We ran HSE06@PBE on the (010) surface of Li3Al2GaO6 (C2/m) (4.3 Å film) and found that its electron affinity is 2.69 eV. When a (10-10) slab of ZnTe (P6_3mc) (11.1-Å-thick slab) is calculated with DFT-LDA, the electron affinity is 3.95 eV. Measurements on ZnTe (F-43m) find an electron affinity of 3.53 eV. When a (11-20) slab of Al4P2AsSb (R3m) (10.1-Å-thick slab) is calculated with revTPSS, the electron affinity is 4.55 eV. When a (0001) slab of ilmenite-type ZnTiO3 (R-3) (4.6-Å-thick slab) is calculated with DFT (PBEsol), the electron affinity is 3.21 eV. We ran HSE06@PBE on an isolated sheet of ordered GeS0.5Se0.5 (Pmc2_1) (4-layer-thick film) (remark: doubtful) and found that its electron affinity is 3.28 eV. When a (11-20) slab of SrCeO3 (P3m1) (3.8-Å-thick slab) is calculated with HSE06 hybrid DFT, the electron affinity is 1.52 eV. We ran RPBE+D3 on an isolated sheet of Ge2SiP3 (Cm) (1L) and found that its electron affinity is 3.79 eV. When the (11-20) surface of CdZnS2 (R3m) (7.9 Å film) is calculated with HSE06@PBE, the electron affinity is 3.79 eV.